First-principles data

TlI-type SnS / DFT-HSE06 / calculated band gap: 0.56 eV [experiment: SnS (alpha-SnS, orthorhombic Pnma): band gap = 1.05 eV]
Sr2CdWO6 (P21/c) / G0W0 with spin-orbit coupling / calculated band gap: 5.05 eV
ordered Mg0.2Zn0.8Se (P3m1) / DFT-HSE06 / calculated band gap: 2.52 eV
MgTiN2 (I-42d) / DFT-HSE06 / calculated band gap: 3.31 eV